According to HSE06+D3(BJ), HfTiSe4 (space group P2/m) (+1% biaxial strain in the (100) plane) has a volume per atom of 22.4 A^3/atom.
According to PBEsol, Cd1 In1 Pd1 Ru1 (space group F-43m, no. 216) has a volume per atom of 16.3 A^3/atom.
According to PBEsol, ScInN2 (space group R-3m) has a volume per atom of 11.8 A^3/atom.
At the PBEsol level, w-boron nitride (biaxial ε_∥ = -1%, (11-20) plane) shows a volume per atom of 5.8 A^3/atom. In the lab, unstrained BN (F-43m) shows a volume of 5.91 Å³/atom (diffraction).
At the HSE06 level, Li2 Mg1 Se4 Sn1 (space group P2/m, no. 10) shows a volume per atom of 20.8 A^3/atom.
At the PBEsol level, cesium hexachloroniobate(V) (CsNbCl6) (space group R-3, no. 148) (at 8 GPa) shows a volume per atom of 21.8 A^3/atom.
According to HSE03, Nb5 Ti1 (space group Cmmm, no. 65) has a volume per atom of 17.7 A^3/atom.
According to HSE06, Au2 Ca1 Li2 Y1 (space group Cm, no. 8) has a volume per atom of 21.5 A^3/atom.
At the PBEsol level, Al2 Ca1 Ni3 (space group P6/mmm, no. 191) shows a volume per atom of 14.7 A^3/atom.
At the OFR2 level, VNi (space group P21/m) (-1.6% uniaxial strain along [010]) shows a volume per atom of 11.5 A^3/atom.
According to HSE06, Mn8BC3 (space group P422) has a volume per atom of 8.2 A^3/atom.
At the EAM (force field) level, Al1 Pt1 Ta1 (space group F-43m, no. 216) (uniaxial [110] strain of -3.6%) shows a volume per atom of 19.1 A^3/atom.